Simulation summary

According to PBEsol, the (110) B2 cesium bromide surface (12.0 Å slab) has a computed smallest direct gap of 3.955 eV. Experiment gives bulk CsBr (Pm-3m) a band gap of 7.3 eV.
At the HSE06@PBE level, the (110) surface of zinc-blende ZnSe (F-43m) (10.0 Å film) shows a computed smallest direct gap of 2.806 eV. When bulk ZnSe (F-43m) is measured, the band gap is 2.7 eV (bulk).
According to r2SCAN, the (001) magnesium oxide surface (8.5 Å slab) has a computed smallest direct gap of 4.174 eV. In experiments on bulk MgO (rock salt, Fm-3m), the band gap is 7.83 eV.
According to HSE06@PBE, the (100) monoclinic gallium oxide surface (17.9 Å slab) has a computed smallest direct gap of 3.963 eV. As measured, bulk Ga2O3 (β, C2/m) has a smallest direct gap of 4.9 eV (ARPES).
At the HSE06@PBE level, Sn3SSe5 (Cm) shows a computed smallest direct gap of 1.318 eV. As measured, Sn3SSe5 (alloy, P-3m1) has an optical gap of 1.41 eV (300 K, piezoreflectance).
At the PBEsol level, the (010) MgZnO2 surface (Pmmn, no. 59) (4.2 Å slab) shows a computed smallest direct gap of 2.264 eV. Measurements on MgZnO2 (alloy, P63mc) find a band gap of 4.5 eV (film).
According to PBE, the (11-20) surface of TlBiS2 (R-3m) (4.1 Å film) has a computed smallest direct gap of 2.067 eV. Experiment gives bulk TlBiS2 (R-3m) a band gap of 0.4 eV.
According to LAK, Al2AsBi (P3m1, no. 156) (remark: doubtful: the gap is so narrow that the bands may be crossed or inverted) has a computed smallest direct gap of 0.072 eV.
At the r²SCAN+rVV10 level, an isolated sheet of boron nitride (Fmm2, no. 42) (2 layers thick) shows a computed smallest direct gap of 5.014 eV. In the lab, BN (hexagonal (h-BN), P63/mmc) shows a smallest direct gap of 6.4 eV (film, 300 K, photocurrent spectroscopy).
According to r²SCAN+D4, the (001) α-cristobalite silica surface (P41212, no. 92) (10.7 Å slab) has a computed smallest direct gap of 4.248 eV. In the lab, bulk SiO2 (P42/mnm) shows an optical gap of 8.75 eV (single crystal, 290 K, optical absorption threshold).
At the HSE06 level, Ca4AsSbO (I4mm, no. 107) shows a computed smallest direct gap of 2.081 eV.
According to HSEsol, the (0001) Mo3TlTe3 surface (P63/m, no. 176) (9.2 Å slab) has a computed smallest direct gap of 0.476 eV.